Task: estimate the r2SCAN+rVV10 result for rhombohedral Mg3Be4P4S (#166).
Answer: mean atomic volume 15 A^3/atom

Task: estimate the r2SCAN+rVV10 result for monoclinic In2WO7 (#15).
Answer: mean atomic volume 13 A^3/atom

Task: estimate the r2SCAN+rVV10 result for tetragonal CuMg3SbF5 (#125).
Answer: mean atomic volume 14 A^3/atom

Task: estimate the r2SCAN result for monoclinic VCrGe2 (#12).
Answer: mean atomic volume 16 A^3/atom

Task: estimate the r2SCAN result for rhombohedral Ta2Fe3Co (#166).
Answer: mean atomic volume 13 A^3/atom

Task: estimate the r2SCAN+U result for monoclinic SnV3O9 (#9).
Answer: mean atomic volume 16 A^3/atom

Q: What does r2SCAN give for cubic Mn2MoSi (#225)?
A: The mean atomic volume is 12 A^3/atom.

Q: What does r2SCAN give for PdRu2O4 (P1)?
A: The mean atomic volume is 12 A^3/atom.

Task: estimate the r2SCAN result for orthorhombic CaNiAu5As3 (#29).
Answer: mean atomic volume 19 A^3/atom

Task: estimate the HSE06 result for orthorhombic TcO3 (technetium trioxide) (#62).
Answer: mean atomic volume 14 A^3/atom

Q: What does r2SCAN give for tetragonal CaPb2Cd5O8 (#139)?
A: The mean atomic volume is 14 A^3/atom.

Task: estimate the r2SCAN result for monoclinic GaHf3N5 (#6).
Answer: mean atomic volume 13 A^3/atom

Task: estimate the r2SCAN+rVV10 result for monoclinic NiAu4S3 (#6).
Answer: mean atomic volume 18 A^3/atom

Q: What does r2SCAN+U give for orthorhombic AlV2O4 (#74)?
A: The mean atomic volume is 10 A^3/atom.
Experiment gives AlV2O4 (Fd-3m) a volume of 9.82 Å³/atom (diffraction).

Task: estimate the r2SCAN result for Tl6Ba6Hf4IrTa7O36 (P3m1).
Answer: mean atomic volume 14 A^3/atom

Task: estimate the r2SCAN result for cubic Mn3IrB (#221).
Answer: mean atomic volume 12 A^3/atom

Task: estimate the r2SCAN+U result for YNiCoO4 (P21/m).
Answer: mean atomic volume 11 A^3/atom

Task: estimate the r2SCAN+rVV10 result for tetragonal CuI2 (copper(II) iodide) (#137).
Answer: mean atomic volume 32 A^3/atom

Q: What does r2SCAN+rVV10 give for trigonal Sn5Te4 (#164)?
A: The mean atomic volume is 31 A^3/atom.

Q: What does r2SCAN+rVV10 give for monoclinic Cr2SnSe5 (#12)?
A: The mean atomic volume is 23 A^3/atom.

Q: What does r2SCAN+rVV10 give for monoclinic GaAsO4 (gallium arsenate) (#14)?
A: The mean atomic volume is 9 A^3/atom.
In the lab, GaAsO4 (P3121) shows a volume of 13.63 Å³/atom (293 K, diffraction).

Task: estimate the r2SCAN+rVV10 result for ZnCN2 (Cmc21).
Answer: mean atomic volume 13 A^3/atom
As measured, ZnCN2 (I-42d) has a volume of 13.16 Å³/atom (293 K, diffraction).

Q: What does r2SCAN+U give for monoclinic Fe2VO4 (vanadium ferrite) (#11)?
A: The mean atomic volume is 11 A^3/atom.

Task: estimate the r2SCAN+rVV10 result for tetragonal ZnGa2Te4 (zinc gallium telluride) (#121).
Answer: mean atomic volume 30 A^3/atom

Q: What does r2SCAN+rVV10 give for trigonal Sc2TiSnO6 (#147)?
A: The mean atomic volume is 14 A^3/atom.

Task: estimate the r2SCAN result for Y2Pt3Si (P21/m).
Answer: mean atomic volume 19 A^3/atom

Task: estimate the r2SCAN+U result for rhombohedral Fe7RuO12 (#146).
Answer: mean atomic volume 10 A^3/atom

Task: estimate the r2SCAN result for monoclinic Cu3Ti2TaO8 (#5).
Answer: mean atomic volume 13 A^3/atom

Task: estimate the r2SCAN result for monoclinic ZnAl3O5 (#11).
Answer: mean atomic volume 11 A^3/atom

Q: What does r2SCAN+U give for monoclinic MgCd2FeSn2O8 (#12)?
A: The mean atomic volume is 13 A^3/atom.

Task: estimate the r2SCAN+rVV10 result for triclinic GeB2Se5 (#2).
Answer: mean atomic volume 23 A^3/atom

Q: What does r2SCAN give for orthorhombic Ta13Ge2 (#58) (NM calculation)?
A: The mean atomic volume is 18 A^3/atom.